DFT results

Crystal, Symmetry, Case, Method, Remark, Result, experiment
AuIn, P4/mmm, +1% uniaxial strain along [001], GGA-PBE, -, volume 21.4 A^3/atom, -
Cu2CdSnO4, C2/m, +1.5% biaxial strain in the (001) plane, DFT-LDA, doubtful: the gap is so narrow that the bands may be crossed or inverted, computed lowest direct bandgap 0.275 eV, -
cubic perovskite BaGeO3, Pm-3m, started as C2/m, GGA-PBEsol, -, volume 11.9 A^3/atom, -
rutile SnO2, -, +1% biaxial strain in the (001) plane, SevenNet-l3i5 (machine-learned potential), -, lowest ω_opt(Γ) (< 0 if imaginary) 120.4 1/cm, -
MgAgZn2, Fm-3m, at 12 GPa, GGA-PBEsol, -, lattice constant a 6.088 Å; theoretical density 7.738 g/cm^3; average nearest-neighbor distance 2.636 Å; minimum first-shell distance around Zn 2.636 Å; d_max from Zn to its first coordination shell 2.636 Å; (V − V_0)/V_0 -10.52 %, -
Ir2RhCoAl4, P4/mmm, -, SevenNet-l3i5 (machine-learned potential), -, second-order elastic constant C44 100.3 GPa, -
BaPbZr2O6, Pmm2, "+3% biaxial strain in the (001) plane, other dimensions held", vdW-DF, -, computed lowest direct bandgap 3.128 eV, -
SnSb2S2Te2, -, "two-dimensional crystal, +4% biaxial strain in its plane", PET-OMAD-S (machine-learned potential), -, energy difference ΔE with respect to the unstrained lattice 12.55 meV per atom; average in-plane stress (tensile positive) 2.431 N/m, -
AgNaBeF4, P63, -, MS2, -, electron band mass 0.62 m0, -
Sr4IrCrO8, Cmmm, -, r²SCAN, -, total magnetic moment per atom 0.07 Bohr magnetons per atom, -
YAl3B2N6, P3m1, -, r²SCAN, -, density of states within about 0.4 eV of the Fermi energy 0.380 states/eV per atom, -
Pd4GeSi, P-6m2, -, GGA-PBEsol, -, theoretical density 10.23 g/cm^3; average nearest-neighbor distance 2.535 Å; lattice constant a 4.209 Å; unit-cell parameter c 5.568 Å; mean first-shell distance ⟨R⟩ for the Pd site 2.753 Å, -
ordered Hf0.75Ti0.25W2, R3m, "+1.6% uniaxial strain along [0001], other dimensions held", GGA-PBEsol, -, density of states within about 0.4 eV of the Fermi energy 0.484 states/eV per atom; energy difference ΔE with respect to the unstrained lattice 5.313 meV per atom; applied uniaxial stress (σ > 0 for tension) 5.962 GPa, -
GeZr2O6, Immm, -, r²SCAN, -, enthalpy of formation -2.74 eV atom⁻¹, -
HfCrN2, P-6m2, -, GGA-PBEsol, -, average electron speed at the Fermi level 1.636 10⁵ m/s, -
CdI2-type MgBr2, P-3m1, -, PBE+D4, without LO-TO splitting, highest phonon wavenumber at q = 0 (without LO–TO splitting) 302 1/cm, -
CaCu3Pt4O12, Im-3, -, PET-OMat-S (machine-learned potential), -, volume 11.0 A^3/atom, volume 10.50 Å³/atom (diffraction)
HfSiP2I2, Pm, at 0.5 GPa, SCAN, doubtful: the gap is so narrow that the bands may be crossed or inverted, computed band-gap energy 0.10 eV, -
anhydrite (CaSO4), Cmcm, -1.6% uniaxial strain along [100], mBJ, -, computed band-gap energy 8.36 eV, -
MnTiO2Br2, Pmm2, +1% biaxial strain in the (001) plane, vdW-DF, -, highest spin magnetic moment among all atomic sites 4.461 Bohr magnetons, -
Sc3Y2AlN6, P3m1, on the lattice of Sc3In2AlN6, GGA-PBE, -, computed band-gap energy 2.50 eV, -
NaAlSi, P4/nmm, +2.25% biaxial strain in the (001) plane, PET-OMat-S (machine-learned potential), without LO-TO splitting, highest phonon wavenumber at q = 0 (without LO–TO splitting) 367 1/cm, -
YInGa2O6, P-3m1, +3% biaxial strain in the (0001) plane, GGA-PBE, -, harmonic average of the effective mass of holes over crystal directions 2.039 m0, -
ZrSiC2, P3m1, P3m1 order with 12% unlike pairs, GGA-PBE, -, theoretical density 4.436 g/cm^3; average nearest-neighbor distance 2.003 Å; lattice constant a 3.330 Å; unit-cell parameter c 22.35 Å, -